We ran LDA on Al3PSb2 (P3m1) and found that its calculated band gap is 0.39 eV.
When Nb2FePtSn2 (I-42d) (+3% biaxial strain in the (100) plane, other dimensions held) is calculated with HSE06, the mean distance to the closest neighbouring atom is 2.639 Å, the minimum first-shell coordination distance d_min of Sn is 2.644 Å and the first-shell Sn bond distance (max.) is 3.328 Å.
We ran optPBE-vdW on In2Ga3N2As3 (Imm2) and found that its calculated band gap is 0.00 eV.
Experiment gives AgAlO2 (P63/mmc) a volume of 11.09 Å³/atom (diffraction). When 2H-silver aluminate is calculated with CHGNet 0.3.0 (machine-learned potential), the V/N is 11.4 Å³/atom.